Simulation summary

crystal	symmetry	case	functional	volume [Å3/atom]	experiment
AuIn2	P-3m1	-	DFT (LDA)	22	AuIn2 (Fm-3m): volume 22.91 Å³/atom (diffraction)
chalcopyrite CuAlS2	-	-	vdW-DF-cx	19	volume 18.38 Å³/atom (diffraction)
Sb2Te3	#166	biaxial ε∥ = +2%, (0001) plane	PBE+D3(BJ)	32	unstrained Sb2Te3 (R-3m): volume 31.97 Å³/atom (302 K, diffraction)
CoSbS	P213	-1.5% uniaxial strain along [001]	PET-OMAD-S (machine-learned potential)	16	unstrained CoSbS (Pmn21): volume 17.15 Å³/atom (diffraction)